formula, symmetry, case, theory, result, lab value
tetragonal GaBAs2, P-4m2, (001)-plane biaxial strain: +1.2%, GGA-PBEsol, C33 168.7 GPa; C44 78.96 GPa; ΔE vs. the undeformed cell 2.465 meV per atom; average in-plane stress (tensile positive) 1.984 GPa; ν (Hill average) 0.209; polycrystalline longitudinal sound velocity 5.805 km/s, -
Al2PAs, P-4m2, -, GGA-PBEsol, C33 117.8 GPa; C44 55.24 GPa; ν (Hill average) 0.272; empirically estimated Vickers hardness 6.447 GPa; polycrystalline longitudinal sound velocity 6.664 km/s; transverse acoustic velocity vT in polycrystalline form 3.730 km/s, -
hexagonal lanthanum trichloride, -, -, RPBE, C33 55.44 GPa; C44 18.51 GPa; ν (Hill average) 0.294; polycrystalline longitudinal sound velocity 3.642 km/s; transverse acoustic velocity vT in polycrystalline form 1.968 km/s; Debye temperature from elastic constants 213.4 K, Debye temperature = 145 K (calorimetric)
rhombohedral Li5Zr2, R-3m, -, GGA-PBEsol, C33 51.15 GPa; C44 12.19 GPa; ν (Hill average) 0.284; polycrystalline longitudinal sound velocity 4.056 km/s; transverse acoustic velocity vT in polycrystalline form 2.226 km/s; Debye temperature from elastic constants 276.0 K, -
GaBP2, P3m1, -, GGA-PBEsol, C33 310.9 GPa; C44 66.25 GPa; ν (Hill average) 0.207; empirically estimated Vickers hardness 12.33 GPa; polycrystalline longitudinal sound velocity 7.620 km/s; transverse acoustic velocity vT in polycrystalline form 4.633 km/s, -
tetragonal TiMoN, I-4m2, -, GGA-PBEsol, C33 291.3 GPa; C44 105.9 GPa; polarization-averaged intraband plasma energy 3.072 eV; basal-plane Drude plasma energy ħω_p 3.126 eV; unscreened plasma frequency along c 2.961 eV; ⟨ρλ⟩ (orientational average) 16.80 10⁻¹⁶ Ω m², -
trigonal BaGaSiH, P3m1, -, GGA-PBEsol, C33 66.15 GPa; C44 45.64 GPa; ν (Hill average) 0.185; polycrystalline longitudinal sound velocity 4.708 km/s; transverse acoustic velocity vT in polycrystalline form 2.927 km/s; Debye temperature from elastic constants 354.5 K, -
tetragonal Zr2Mo2CN, I-4m2, -, r²SCAN, C33 186.9 GPa; C44 72.29 GPa; polarization-averaged intraband plasma energy 3.031 eV; unscreened plasma frequency along c 2.140 eV; ⟨ρλ⟩ (orientational average) 14.95 10⁻¹⁶ Ω m²; resistivity–mean free path product in the basal plane 11.78 10⁻¹⁶ Ω m², -
2H-stannic sulfide, P-3m1, -, PBE+D3(BJ), C33 30.84 GPa; C44 11.56 GPa; ν (Hill average) 0.235, "C33 = 39 GPa (2H (also labelled 1T), trigonal berndtite, single crystal, 295 K, rho*v_L^2 from time-domain Brillouin scattering velocity)"
BeZnSeTe, P3m1, -1.5% biaxial strain in the (0001) plane, GGA-PBEsol, C33 146.4 GPa; C44 27.01 GPa; ΔE vs. the undeformed cell 5.203 meV per atom; average in-plane stress (tensile positive) -2.230 GPa; ν (Hill average) 0.286; polycrystalline longitudinal sound velocity 4.632 km/s, -
β-strontium carbodiimide, R-3m, -, GGA-PBEsol, C33 147.7 GPa; C44 5.79 GPa; ν (Hill average) 0.389, -
trigonal Hf2TaC2N, P3m1, -, r²SCAN, C33 508.0 GPa; C44 203.0 GPa; polarization-averaged intraband plasma energy 5.130 eV; basal-plane Drude plasma energy ħω_p 5.527 eV; unscreened plasma frequency along c 4.223 eV; ⟨ρλ⟩ (orientational average) 13.40 10⁻¹⁶ Ω m², -
β-trimagnesium diarsenide, P-3m1, -, LDA, C33 97.03 GPa; C44 28.22 GPa; ν (Hill average) 0.306; polycrystalline longitudinal sound velocity 5.120 km/s; transverse acoustic velocity vT in polycrystalline form 2.707 km/s; Debye temperature from elastic constants 328.6 K, -
WSiC2, P3m1, -, GGA-PBEsol, C33 512.5 GPa; C44 50.39 GPa; ν (Hill average) 0.327; polycrystalline longitudinal sound velocity 6.534 km/s; transverse acoustic velocity vT in polycrystalline form 3.311 km/s; Debye temperature from elastic constants 490.1 K, -
tetragonal AgMo3, P4/mmm, -, GGA-PBEsol, C33 244.6 GPa; C44 102.2 GPa; polarization-averaged intraband plasma energy 5.026 eV; basal-plane Drude plasma energy ħω_p 5.596 eV; unscreened plasma frequency along c 3.628 eV; ⟨ρλ⟩ (orientational average) 8.515 10⁻¹⁶ Ω m², -
AlB2-type zirconium boride, P6/mmm, -, GGA-PBEsol, C33 450.4 GPa; C44 262.7 GPa; frequency of the highest optical mode at Γ in the computed cell 782.9 cm⁻¹; ν (Hill average) 0.136; polycrystalline longitudinal sound velocity 9.607 km/s; transverse acoustic velocity vT in polycrystalline form 6.234 km/s, "C33 = 436 GPa (single crystal, 300 K, rectangular parallelepiped resonance), C44 = 248 GPa (hexagonal), Poisson's ratio = 0.144 (298 K)"
tetragonal AlBN2, P-4m2, (001)-plane biaxial strain: +3%, GGA-PBEsol, C33 426.3 GPa; C44 204.5 GPa; ΔE vs. the undeformed cell 20.45 meV per atom; average in-plane stress (tensile positive) 13.00 GPa; ν (Hill average) 0.207; polycrystalline longitudinal sound velocity 11.83 km/s, -
InScAl2N4, I-4, -, GGA-PBEsol, C33 202.6 GPa; C44 110.1 GPa; ν (Hill average) 0.316; polycrystalline longitudinal sound velocity 7.651 km/s; transverse acoustic velocity vT in polycrystalline form 3.967 km/s; Debye temperature from elastic constants 570.2 K, -
NiAgCu2, P4/mmm, -, r²SCAN, C33 182.1 GPa; C44 83.75 GPa; polarization-averaged intraband plasma energy 5.961 eV; basal-plane Drude plasma energy ħω_p 5.832 eV; unscreened plasma frequency along c 6.212 eV; ⟨ρλ⟩ (orientational average) 9.195 10⁻¹⁶ Ω m², -
tetragonal Ge3C, P-4m2, -, GGA-PBEsol, C33 183.3 GPa; C44 84.52 GPa; ν (Hill average) 0.234; empirically estimated Vickers hardness 9.926 GPa; polycrystalline longitudinal sound velocity 5.777 km/s; transverse acoustic velocity vT in polycrystalline form 3.404 km/s, -
Ta2Mo3, R-3m, -, GGA-PBEsol, C33 346.5 GPa; C44 120.8 GPa; polarization-averaged intraband plasma energy 6.568 eV; basal-plane Drude plasma energy ħω_p 6.840 eV; unscreened plasma frequency along c 5.986 eV; ⟨ρλ⟩ (orientational average) 8.895 10⁻¹⁶ Ω m², -
tetragonal WMoC, I-4m2, -, GGA-PBEsol, C33 526.1 GPa; C44 161.6 GPa; polarization-averaged intraband plasma energy 4.748 eV; basal-plane Drude plasma energy ħω_p 4.897 eV; unscreened plasma frequency along c 4.434 eV; ⟨ρλ⟩ (orientational average) 11.65 10⁻¹⁶ Ω m², -
tetragonal MoTaNbC3, I4mm, -, GGA-PBEsol, C33 738.1 GPa; C44 156.0 GPa; polarization-averaged intraband plasma energy 6.211 eV; basal-plane Drude plasma energy ħω_p 7.142 eV; unscreened plasma frequency along c 3.704 eV; ⟨ρλ⟩ (orientational average) 8.553 10⁻¹⁶ Ω m², -
trigonal ordered Ga0.5Al0.5N, P3m1, -, GGA-PBEsol, C33 380.7 GPa; C44 97.25 GPa; ν (Hill average) 0.259; empirically estimated Vickers hardness 16.98 GPa; polycrystalline longitudinal sound velocity 8.539 km/s; transverse acoustic velocity vT in polycrystalline form 4.871 km/s, -